BaGd2ZnO5 (Pnma): calculated and measured properties

Static dielectric constant: calculated: r2SCAN+D4, with HSE06's ε∞ 20.7; revPBE 30.3; r2SCAN and HSE06 21.3; DFT-PBEsol 23.8; BLYP 30.4; DFT (LDA) 21.7; r2SCAN+rVV10, with HSE06's ε∞ 19.9; revPBE+D3 23.6; RPBE 31.7; DFT-PBE 27; HSEsol 21; HSE06+D3 19.8; r2SCAN, with HSE06's ε∞ 21.3; PBE+D3 23.8 | lab: 17.2 (ceramic, at 9.8 GHz)
Volume: calculated: DFT-PBE 14.61 Å³/atom; DFT (LDA) 13.52 Å³/atom; DFT-r2SCAN 14.28 Å³/atom; PBE0 14.31 Å³/atom; B3LYP 14.79 Å³/atom; revPBE 14.95 Å³/atom; r2SCAN+D3 14.12 Å³/atom; revPBE+D3 14.27 Å³/atom; HSEsol 13.89 Å³/atom; DFT-HSE06 14.3 Å³/atom; BLYP 15.19 Å³/atom; DFT-PBEsol 13.97 Å³/atom; RPBE 15.09 Å³/atom; r2SCAN+rVV10 14.12 Å³/atom | lab: 14.34 Å³/atom (diffraction); 14.36 Å³/atom (diffraction)